formula  symmetry  system  method  remark  result  measured
Nb2Fe  P-3m1  -  RPA@r2SCAN  -  formation energy from the elements 0.01 eV atom⁻¹  -
Rb2AuF  R-3m  -  GAM  -  static k value 7.6  -
SrCaTi2O6  Imm2  -  LDA  -  formation energy from the elements -3.58 eV atom⁻¹  -
Mg2NiAu3  R-3m  -  PBEsol  -  density of states within about 0.2 eV of the Fermi energy 0.477 states/eV per atom; arithmetic mean of the Voigt and Reuss shear moduli 36.81 GPa; E_Hill 100.3 GPa; elastic modulus C11 193.6 GPa; elastic modulus C12 106.0 GPa; elastic modulus C13 80.83 GPa  -
MgVGe  P4/nmm  -  r2SCAN  -  bulk resistivity at room temperature 59.4 μΩ-cm  -
HfZrCo2Zn  Imm2  +0.75% strain applied along the [010] axis  MACE-MPA-0 (machine-learned potential)  -  total energy per atom referenced to zero strain 0.412 meV/atom; uniaxial tensile stress (negative in compression) 1.110 GPa  -
TaInO2  R-3m  -  MS-B86bl  -  formation energy from the elements -1.51 eV atom⁻¹  -
CoPd5GeSi2  Amm2  -  HSE06  -  calculated energy gap 0.00 eV  -
CaAgP  P63/mmc  -  SCAN+rVV10  -  formation energy from the elements -0.85 eV atom⁻¹  -
TiPdCuAu  I-4m2  -  SevenNet-0 (machine-learned potential)  without LO-TO splitting  maximum zone-center phonon frequency (no LO-TO splitting) 180 cm⁻¹  -
Cs2RbIrCl6  Fm-3m  -  PBEsol  -  volume per atom 30.8 Å^3/atom  -
Ag2CdSnS4  I-42m  -  PET-MAD-S 1.6 (machine-learned potential)  -  average lattice thermal conductivity at room temperature 0.623 W/(m·K); phonon thermal conductivity κph in the plane normal to c at room temperature 0.706 W/(m·K); lattice thermal conductivity in the c direction at room temperature 0.456 W/(m·K); average lattice thermal conductivity of the isotopically pure crystal at room temperature 0.626 W/(m·K)  -
SrMg2PAs  P3m1  -  LDA  -  volume per atom 22.9 Å^3/atom  -
CrB-type yttrium monosilicide  -  -1.6% strain applied along the [100] axis  PBEsol  -  volume per atom 20.9 Å^3/atom  -
GaBP2  P-4m2  uniaxially strained by +1% along [001], zero transverse strain  MN12-SX  -  calculated energy gap 1.03 eV  -
CaY2Pt3  P4/mmm  -  HSE12s+SOC  -  calculated energy gap 0.00 eV  -
Ba3MgO4  R-3c  -  rigid-ion Morse (force field)  -  elastic modulus C44 24.98 GPa; maximum zone-centre vibrational frequency of the computational cell 656.9 cm⁻¹; ν_VRH 0.282; longitudinal wave velocity of the polycrystalline aggregate 4.246 km/s; polycrystalline transverse sound velocity 2.340 km/s; Debye temperature from elastic constants 291.3 K  -
RbCdTlCl6  P312  constrained to the CsCdTlCl6 lattice  MS-PBEl  -  calculated direct gap Eg,dir 2.644 eV  -
Fr4Na4Te3Se  I4mm  -  TASK  -  average electron effective mass 0.27 m_e  -
CoMn7  Fm-3m  constrained to the CoNi7 lattice  HSE06  -  net magnetic moment μ 3.43 μB/atom  -
Pd2CuSn4  R-3m  +5.4% shear strain between [0001] and [1-100]  r2SCAN  -  density of states within about 0.2 eV of the Fermi energy 0.353 states/eV per atom; total energy per atom referenced to zero strain 7.064 meV/atom; shear stress component 2.049 GPa  -
Sr2Ca2Mg2As3P  Cm  -  PET-OMat-S+D3(BJ) (machine-learned potential)  -  bulk modulus K 47 GPa  -
EuInAlGe2  P3m1  -  WC  doubtful  density of states within about 0.2 eV of the Fermi energy 0.768 states/eV per atom  -
GaAl3N2Bi2  Cmm2  -  r2SCAN+D3(BJ)+SOC  -  density of states within about 0.2 eV of the Fermi energy 0.208 states/eV per atom  -
TiNiSi4  R-3m  -0.75% strain applied along the [11-20] axis  PBEsol  -  density of states within about 0.2 eV of the Fermi energy 0.352 states/eV per atom; total energy per atom referenced to zero strain 0.400 meV/atom; uniaxial tensile stress (negative in compression) -1.179 GPa  -
disilver sulfide (Ag2S)  Cmcm  -  r2SCAN-L  -  volume per atom 20.6 Å^3/atom  Ag2S (P21/c): volume = 18.95 Å³/atom (diffraction)
Cs3ReO4  I-42m  -  HSE06  -  calculated energy gap 3.16 eV  -
BiGaF6  R-3  on the lattice of BiInF6  r2SCAN  without LO-TO splitting  maximum zone-center phonon frequency (no LO-TO splitting) 587 cm⁻¹  -
GaAl2N3  C222  -  HSE06  doubtful: it includes the strain energy of another functional's geometry  formation energy from the elements -1.22 eV atom⁻¹  -
Ga2AlN3  P3m1  -  r2SCAN  -  unit cell dimension a 3.153 Å; lattice parameter c 7.727 Å; calculated density 5.202 g cm⁻³; average nearest-neighbor distance 1.917 Å; shortest bond length from N to its first coordination sphere 1.883 Å; maximum distance from N to its first-shell neighbors 1.964 Å  -
ThSe2Cl2  C2/m  (001) biaxial strain, ε∥ = +3%, ε⊥ = 0  MACE-MPA-0+D3(BJ) (machine-learned potential)  -  total energy per atom referenced to zero strain 12.34 meV/atom; ⟨σ∥⟩ (tension positive) 2.148 GPa  -
Rb3YBr6  R-3  -  HSE06  -  calculated energy gap 5.59 eV  -